Computed values

| Compound | Symmetry | Case | Method | Remark | Result | lab value |
|---|---|---|---|---|---|---|
| SrPdGa3 | Cmcm | uniaxial strain ∥ [100]: +1% | SevenNet-l3i5 (machine-learned potential) | doubtful: it relaxed to a cell whose proportions differ from the given one's by over 8% | cell volume per atom 21.1 Å3/atom | - |
| W5Mo2N7 | P-6m2 | at 4 GPa | MACE-MPA-0 (machine-learned potential) | - | cell volume per atom 9.8 Å3/atom | - |
| NiRhZnSi | F-43m | under 6 GPa pressure | PBE | - | N(E_F) 0.511 states/eV per atom; Fermi-surface average of v_F 6.441 10⁵ m/s | - |
| TiV | Cmmm | using the TiNb cell parameters | PBE | - | calculated bandgap 0.00 eV | - |
| B2 RuAl | Pm-3m | on the lattice of RuGa | PET-MAD-S 1.6 (machine-learned potential) | - | K_0 185 GPa | unstrained RuAl (Pm-3m): bulk modulus 208 GPa (polycrystal, experimental column of Table 8) |
| Zn2SSe | P3m1 | - | PBE | - | c33 122.5 GPa; c44 24.42 GPa; Poisson's ratio (Voigt–Reuss–Hill average) 0.299; polycrystalline longitudinal elastic wave velocity v_l 4.711 km s⁻¹; polycrystalline transverse sound velocity 2.521 km s⁻¹; θ_D from elastic constants 299.1 K | - |
| fluorite-type LuH2 | - | +1.5% equibiaxial strain in (110) | PBEsol | - | D(E) averaged from about 0.2 eV below to about 0.2 eV above E_F 0.195 states/eV per atom; Fermi-surface average of v_F 7.138 10⁵ m/s; energy relative to the unstrained structure 2.970 meV/atom; ⟨σ_∥⟩ (tension positive) 3.062 GPa | - |
| AuMnC2O6 | R-3 | under 10 GPa pressure | LDA | - | lattice constant a 4.730 Å; unit cell dimension c 14.51 Å; density 6.588 g/cm^3; avg. NN distance r_NN 1.452 Å; distance from oxygen to the closest atom in its first coordination shell 1.283 Å; first-shell O bond distance (max.) 1.283 Å | - |
| HfTe2 | - | two-dimensional (2D) nanosheet, +2% in-plane biaxial strain | PW91 | without LO-TO splitting | highest optical phonon frequency at Γ 170 1/cm | - |
| Ba2H3NO6 | P-62m | +2% uniaxial strain along [0001] | PBE+D3(BJ) | - | cell volume per atom 13.6 Å3/atom | unstrained Ba2H3NO6 (P-62m): volume 13.09 Å³/atom (150 K, diffraction) |
| Mg2SiGeO6 | Cm | - | PBEsol | - | effective mass of electrons 0.37 m₀ | - |
| Li2AuAl3O6 | C2/m | - | SevenNet-l3i5 (machine-learned potential) | - | cell volume per atom 10.5 Å3/atom | - |